Simulation summary

Calculations on LaRhGe3 (I4mm) (+2.4% biaxial strain in the (110) plane) with DFT (r2SCAN) yield a length of lattice vector a of 4.452 Å, a cell parameter along the c axis of 10.32 Å, a ρ of 7.470 g/cc, an average nearest-neighbor distance of 2.596 Å, a shortest Ge–neighbor distance in the first coordination shell of 2.442 Å and a maximum first-shell bond length around germanium of 2.782 Å. Experimentally, unstrained LaRhGe3 (I4mm) has a = 4.42, c = 10.046 Å (300 K, neutron powder diffraction).
Calculations on CsCl-type ScAl (+3% biaxial strain in the (111) plane) with DFT-PBEsol yield a length of lattice vector a of 3.408 Å, a ρ of 3.021 g/cc, an average nearest-neighbor distance of 2.886 Å, a shortest Sc–neighbor distance in the first coordination shell of 2.886 Å, a maximum first-shell bond length around scandium of 2.973 Å and an ε$_⊥$ (normal to the (111) plane) of -0.377 %. Experimentally, unstrained ScAl (CsCl type, Pm-3m) has a = 3.45 Å (298 K).
With DFT-PBE, we obtain for tetragonal Sc$_5$In$_2$N$_7$ (I4/mmm, tetragonal) (+2% biaxial strain in the (110) plane) a length of lattice vector a of 3.240 Å, a cell parameter along the c axis of 32.88 Å, a ρ of 5.317 g/cc, an average nearest-neighbor distance of 2.251 Å, a shortest In–neighbor distance in the first coordination shell of 2.254 Å and a maximum first-shell bond length around indium of 2.432 Å.
With DFT-PBE, we obtain for rhombohedral SnSi$_3$Ge$_4$ (R3m, rhombohedral) (-2.25% biaxial strain in the (0001) plane) a length of lattice vector a of 3.971 Å, a cell parameter along the c axis of 40.37 Å, a ρ of 4.461 g/cc, an average nearest-neighbor distance of 2.436 Å, a shortest Sn–neighbor distance in the first coordination shell of 2.556 Å and a maximum first-shell bond length around tin of 2.672 Å.
Calculations on tetragonal W$_2$Mo (I4/mmm, tetragonal) with DFT-PBEsol yield a length of lattice vector a of 3.147 Å, a cell parameter along the c axis of 9.454 Å, a ρ of 16.45 g/cc and an average nearest-neighbor distance of 2.726 Å.
Calculations on Ta2O5 (Pbam) (+1.2% biaxial strain in the (010) plane) with DFT (LDA) yield a length of lattice vector a of 5.706 Å, a cell length b of 11.62 Å, a cell parameter along the c axis of 3.576 Å, a ρ of 6.192 g/cc, an average nearest-neighbor distance of 1.857 Å and a shortest Ta–neighbor distance in the first coordination shell of 1.815 Å. When unstrained Ta2O5 (phase not stated) is measured, the density is 8.2 g/cm³ (given as specific gravity).
Calculations on ferroelectric LiTaO$_3$ (R3c, rhombohedral) with DFT-PBE yield a length of lattice vector a of 5.193 Å, a cell parameter along the c axis of 13.93 Å, a ρ of 7.226 g/cc, an average nearest-neighbor distance of 1.956 Å, a shortest Li–neighbor distance in the first coordination shell of 2.063 Å and a maximum first-shell bond length around lithium of 2.314 Å. Experimentally, it has a = 5.154, c = 13.784 Å (298 K, melt Ta/Li ratio 1.000) and a density of 7.45 g/cm³ (3m, single crystal).
With DFT-PBEsol, we obtain for rhombohedral BeZnS$_2$ (R3m, rhombohedral) (+3% biaxial strain in the (0001) plane) a length of lattice vector a of 3.714 Å, a cell parameter along the c axis of 17.48 Å, a ρ of 3.304 g/cc, an average nearest-neighbor distance of 2.171 Å, a shortest Zn–neighbor distance in the first coordination shell of 2.300 Å and a maximum first-shell bond length around zinc of 2.312 Å.
Calculations on monoclinic LiCo$_2$VO$_6$ (C2/m, monoclinic) with PBE+U yield a length of lattice vector a of 4.899 Å, a cell length b of 8.477 Å, a cell parameter along the c axis of 5.210 Å and a β angle of the conventional unit cell of 103.9 °.
Calculations on CsKH6SnO6 (R3) (+1% biaxial strain in the (0001) plane) with DFT (r2SCAN) yield a length of lattice vector a of 7.006 Å, a cell parameter along the c axis of 12.39 Å, a ρ of 3.715 g/cc, an average nearest-neighbor distance of 1.298 Å, a shortest O–neighbor distance in the first coordination shell of 0.978 Å and a maximum first-shell bond length around oxygen of 0.980 Å.
With DFT-PBEsol, we obtain for trigonal Zn$_6$S$_3$SeTe$_2$ (P3m1, trigonal) a length of lattice vector a of 3.986 Å, a cell parameter along the c axis of 19.66 Å, a ρ of 5.049 g/cc, an average nearest-neighbor distance of 2.389 Å, a shortest Se–neighbor distance in the first coordination shell of 2.424 Å and a maximum first-shell bond length around selenium of 2.446 Å.
Calculations on WS3 (P-421m) (at 2 GPa) with PBE+D3(BJ) yield a length of lattice vector a of 10.76 Å, a cell parameter along the c axis of 3.613 Å, a ρ of 4.445 g/cc, an average nearest-neighbor distance of 2.172 Å, a shortest S–neighbor distance in the first coordination shell of 2.130 Å and a maximum first-shell bond length around sulfur of 2.301 Å.
Calculations on trigonal GeSi$_4$C$_5$ (P3m1, trigonal) with DFT-PBE yield a length of lattice vector a of 3.133 Å, a cell parameter along the c axis of 12.83 Å, a ρ of 3.730 g/cc and an average nearest-neighbor distance of 1.908 Å.
Calculations on dolomite-type BaB2TiO6 (R-3) with DFT-PBEsol yield a length of lattice vector a of 5.028 Å, a cell parameter along the c axis of 16.30 Å, a ρ of 4.226 g/cc, an average nearest-neighbor distance of 1.571 Å, a shortest O–neighbor distance in the first coordination shell of 1.376 Å and a maximum first-shell bond length around oxygen of 1.376 Å. Experiment gives it a = 5.021, c = 16.384 Å (diffraction).
With DFT-PBEsol, we obtain for InAgO (P-42m) a length of lattice vector a of 5.163 Å, a cell parameter along the c axis of 8.858 Å, a ρ of 6.716 g/cc and an average nearest-neighbor distance of 2.124 Å.
With PBE+U, we obtain for MgMn7Cr4O16 (C2) a length of lattice vector a of 8.956 Å, a cell length b of 8.333 Å, a cell parameter along the c axis of 8.529 Å and a β angle of the conventional unit cell of 90.00 °.